First-principles data

- Na2InI3 [Immm]: AM05 V/N 37.2 Å³ per atom
- SrCaO₂ (strontium calcium oxide) [R3̄m], under biaxial strain of -1.5% in the (112̄0) plane: r²SCAN V/N 15.2 Å³ per atom
- Hf2ScN [P63/mmc]: r²SCAN+SOC V/N 17.6 Å³ per atom
- W₂PtPd₃ intermetallic [Pmm2]: GGA-PBEsol V/N 14.7 Å³ per atom
- SrMgZn₂Si₂ (strontium magnesium zinc silicide) [P3̄m1]: BEEF-vdW V/N 20.6 Å³ per atom
- B₅N₄As [I4̄]: PET-MAD-S 1.6+D3(BJ) (machine-learned potential) V/N 7.2 Å³ per atom
- Sr₃PbO₄ (strontium lead oxide) [Amm2]: r²SCAN V/N 17.4 Å³ per atom
- VPtO₄ (vanadium platinum oxide) [I4₁md]: HSE06 (remark: not the ground state) V/N 10.2 Å³ per atom
- CuScO2 [C2/m]: LDA V/N 12.1 Å³ per atom; vs expt.: CuScO2 (P63/mmc): volume = 12.78 Å³/atom (11 K, diffraction)
- WTeCl4 [P-1]: r²SCAN+D3(BJ)-ATM V/N 28.1 Å³ per atom
- Ta₅Cu intermetallic [C2/m]: PET-OMat-S (machine-learned potential) V/N 17.4 Å³ per atom
- SiP [P3̄m1], under biaxial strain of +0.5% in the (0001) plane: r²SCAN+D3(BJ) V/N 20.5 Å³ per atom; vs expt.: unstrained SiP (Cmc21): volume = 20.64 Å³/atom (293 K, diffraction)